First-principles data

At the DFT (r2SCAN) level, Y2In4O9 (Cm) (+1% biaxial strain in the (001) plane) shows a calculated bandgap of 2.04 eV.

According to HISS, TiNb2In (P42/mmc) has a calculated bandgap of 0.00 eV.

At the r2SCAN+D3(BJ) level, C2H8AtN (C2/m) shows a calculated bandgap of 4.25 eV.

According to DD-RSH-CAM, CAl4Cl6O (R3m, No. 160) (external pressure of 1 GPa) has a calculated bandgap of 4.46 eV.

At the DFT (r2SCAN) level, Mn2Mo3Pt2Ni3 (P4/mmm, No. 123) ((110)-plane biaxial strain: +2%) (remark: doubtful) shows a calculated bandgap of 0.00 eV.

According to hybrid DFT (HSE06), ordered AgTlS1.5Te0.25Se0.25 (P1, No. 1) (under uniaxial strain of +3.6% in the [001] direction, other dimensions fixed) has a calculated bandgap of 0.25 eV.

According to MS1, chalcopyrite CuGaS2 (I-42d, No. 122) ((110)-plane biaxial strain: -2.4%) has a calculated bandgap of 1.30 eV. As measured, unstrained CuGaS2 (chalcopyrite, I-42d) has a band gap of 2.4 eV.

According to HSE06+D3(BJ), C2Cl3N (P21/c, No. 14) (external pressure of 1.5 GPa) has a calculated bandgap of 5.76 eV.

At the rVV10 level, C6H6In2F2O4 (P-1, No. 2) (external pressure of 1 GPa) shows a calculated bandgap of 3.21 eV.

According to DD-PBE0, Y2O2Te (I4/mmm, No. 139) has a calculated bandgap of 1.86 eV.

At the hybrid DFT (HSE06) level, MnNiTe2O8 (P-3m1) (remark: doubtful: two programs disagree under PBEsol) shows a calculated bandgap of 1.90 eV.

According to DFT (r2SCAN), Pd6AuCu (P4/mmm, No. 123) (uniaxial [001] strain of -2.4%) has a calculated bandgap of 0.00 eV.

According to hybrid DFT (HSE06), LaNiAs (P63/mmc, No. 194) has a calculated bandgap of 0.00 eV.

According to DFT (LDA), AgAu2PdIn2 (P3m1) has a calculated bandgap of 0.00 eV.

At the hybrid DFT (HSE06) level, Ir3Cu7 (Cm, No. 8) shows a calculated bandgap of 0.00 eV.

According to DFT (PBEsol), Cd2HfTiO6 (R3) (+1.5% uniaxial strain along [0001]) has a calculated bandgap of 2.95 eV.

According to v2-sregTM, CoN (F-43m, No. 216) has a calculated bandgap of 0.00 eV.

According to TM, SnPb3STe3 (P3m1, No. 156) (remark: doubtful: the cell isn't fully relaxed) has a calculated bandgap of 0.73 eV.

At the HISS level, Li4H16PN3C4O12 (P1, No. 1) shows a calculated bandgap of 8.05 eV.

According to hybrid DFT (HSE06), TiIrO4 (I41md) has a calculated bandgap of 0.00 eV.

According to DFT (r2SCAN), CuCN (P6mm) (+2.4% biaxial strain in the (11-20) plane, other dimensions held) has a calculated bandgap of 1.47 eV.

According to PBE0, Cu2MnSiSSe3 (Cm, No. 8) has a calculated bandgap of 2.69 eV.

According to BEEF-vdW, double perovskite La2NiPtO6 (without spin polarization) has a calculated bandgap of 0.00 eV.

According to DFT (LDA), TeOI2 (Pmmn, No. 59) has a calculated bandgap of 1.23 eV.

At the DFT (LDA) level, AlB2-type CrB2 ((0001)-plane biaxial strain: -1%) shows a calculated bandgap of 0.00 eV. Measurements on unstrained CrB2 (P6/mmm) find a band gap of 0 eV (a metal, no gap).

According to PBEsol+D3(BJ), ordered In0.625Ga0.375Te0.5Se0.5 (P3m1, No. 156) (external pressure of 2 GPa) has a calculated bandgap of 0.00 eV.

According to HSEsol, BaCaCdAs2 (Cmc21, No. 36) has a calculated bandgap of 1.27 eV.

According to DFT (PBEsol), Fe5Sn (P4/mmm, No. 123) has a calculated bandgap of 0.00 eV.

According to DD-PBE0, Al6Se5S (P3m1, No. 156) ((0001)-plane biaxial strain: +3%) has a calculated bandgap of 1.98 eV.

According to hybrid DFT (HSE06), PbCd2SeTe2 (P3m1, No. 156) has a calculated bandgap of 1.10 eV.

At the MS-B86bl level, C3H6N10Te3 (P1, No. 1) (external pressure of 2 GPa) shows a calculated bandgap of 0.00 eV.

At the hybrid DFT (HSE06) level, YGeTaO6 (P42nm, No. 102) shows a calculated bandgap of 4.31 eV.